Calculated properties

According to r2SCAN, Y4AlN3 in P6_3/mmc has a theoretical density of 5.05 g/cm³, a ΔE vs. competing phases of 86 meV/atom, a crystal binding energy relative to isolated atoms of 5.82 eV/atom and a DOS(EF) of 0.25 per eV per atom.
At the r²SCAN+rVV10 level, PbScTe2 in R-3m shows a theoretical density of 6.90 g/cm³, a ΔE vs. competing phases of 186 meV/atom, a crystal binding energy relative to isolated atoms of 3.92 eV/atom and a DOS(EF) of 0.51 per eV per atom.
At the r2SCAN level, Pb2Si2O7 (0 0 1) in C2 shows a surface energy σ of 0.91 J m-2.
According to r2SCAN, Au2Al3Ge in Pn-3m has a net magnetic moment μ of 0.00 Bohr magnetons per atom.
At the r2SCAN level, Sc2RuGa in Fm-3m shows a ΔEf of -0.64 eV/atom.
According to r2SCAN, TbTaC2 (10-14) in R-3m (slab: large) has a NH3 adsorption energy (r2SCAN) of -0.78 eV.
According to a learned potential, on a structure that the potential relaxed and DFT didn't, La2Si2O7 in C2/m has a V_MLIP (MLIP-relaxed geometry, not DFT-relaxed) of 14.53 Å3/atom, an E_f (MLIP energy and geometry, not DFT-relaxed) of -3.554 eV/atom and a MLIP energy above competing phases (MLIP-relaxed structure, no DFT relaxation) of 73 meV/atom. Experiment gives La2Si2O7 (P-1) a volume of 13.17 Å³/atom (diffraction).
According to r²SCAN+U, CaNiO2 in R-3m has a volume per atom of 11.1 Å3/atom.
At the r²SCANh level, Tb4As2Se3 in Cm shows a theoretical density of 6.91 g/cm³ and a ΔE vs. competing phases of 17 meV/atom.
At the RPBE level, ordered PbMg0.5Zn3.5SnO4 (0 0 1) in P1 (remark: relaxed again to a volume 10% larger than its try's) shows a H adsorption energy (RPBE) of 0.24 eV, an E_ads of OH (RPBE) of 0.62 eV and a RPBE ΔΔE_ads (H − OH) of -0.38 eV.
According to r2SCAN, Ag2Sb2O7 in Fd-3m has a ΔEf of -1.02 eV/atom.
According to an optimally tuned hybrid (PBE-based), monoclinic GaTe in C2/m has a tuned short-range Hartree–Fock exchange fraction of 28.2 % and a quadratic spread of the Wannier function used to tune the functional of 3.47 Å².
According to r2SCAN, RbIn31 (1 1 0) in I4/mmm has a surface energy σ of 0.34 J m-2.
At the r²SCANh level, CuAu-I ordered In0.5Ga0.5As in P-4m2 shows a net magnetic moment μ of 0.00 Bohr magnetons per atom.
According to r²SCAN+rVV10, CsNi3In5 in P6/mmm has a net magnetic moment μ of 0.00 Bohr magnetons per atom.
At the HSEsol, of the electrons alone, at long wavelengths level, LaTaO4 in Pna2_1 shows a real part of the refractive index of 2.106 and a birefringence of 0.049.
At the PBEsol level, CeThO4 in R-3m shows a computed minimum vertical gap between the valence and conduction bands of 2.05 eV.
According to PBEsol, Ta3Re2 (0 0 1) in I4/mmm has a surface energy σ of 3.58 J m-2.
At the r2SCAN level, BaBi4Ti4O15 in Cm shows an E_form of the lowest-energy stoichiometric antisite pair of -0.17 eV.
According to r2SCAN, Ca2Sn3O8 in C2/m has a computed band gap of 3.28 eV.
At the r2SCAN level, the V_Ga^× defect in MgGaBr3 in Pnma shows a ΔM_tot per vacancy of 1 Bohr magnetons.
At the r2SCAN level, Sr2Ce4HfN8 in I4/mmm shows a net magnetic moment μ of 0.00 Bohr magnetons per atom.
According to r2SCAN, ordered Ga0.5Al0.5As in Pmc2_1 has a bulk modulus B0 of 74 GPa.
At the the study of a defect in HSE06 (with r²SCAN+rVV10's lattice and size correction) level, interstitial H in HgBe2Te3 in I-4m2 shows a depth of the defect donor level from the conduction band edge (HSE06 hybrid functional) of 1.33 eV, a defect acceptor ionization energy EA − EV calculated with HSE06 of 0.54 eV, a distance of the deepest charge transition level from the closer band edge, calculated with HSE06 of 0.54 eV and a HSE06 ΔE_form(H_i, q = +1) at the top of the valence band with the chemical potential taken from H2 gas of 1.41 eV.
According to r2SCAN, Ta2C in R-3m has a ΔEf of -0.66 eV/atom. In the lab, Ta2C (P-3m1) shows a formation enthalpy of -0.737 eV/atom (298 K).
At the r2SCAN level, ScWN3 in C2/c shows a shallow-donor binding energy in the hydrogenic effective-mass approximation of 83.7 meV, a donor Bohr radius of 5.1 Å and a total (electronic + ionic) dielectric constant ε0 for screening of a point charge of 16.9.
At the r2SCAN level, Dy5Lu3Ru2Sn2 in F-43m (remark: 4f moments left out) shows a net magnetic moment μ of 0.00 Bohr magnetons per atom.
According to an optimally tuned hybrid (PBE-based, with a spin-orbit correction), Sr2YBiO6 in P21/c has an offset of the lowest direct gap above the band gap, calculated with the optimally tuned hybrid of 0.23 eV.
According to r2SCAN, CsAl2Hf2F15 in C2 has a shear modulus of elasticity of 17 GPa and an elastic modulus (E) of 41 GPa.
At the HSE06 level, Cd2Si3Se8 in P-4 shows a computed band gap of 2.80 eV.
At the r2SCAN level, ReCo3Al4 in R-3m shows a computed band gap of 0.00 eV.
According to r2SCAN, Mn5RhIr4Pd (0 0 1) in P4/nmm has an energy of oxygen adsorption with the regularized-restored SCAN (r²SCAN) functional of 1.37 eV, an energy of nitrogen adsorption with the regularized-restored SCAN (r²SCAN) functional of 0.61 eV and an E_ads(N) − E_ads(O) (r2SCAN) of -0.75 eV.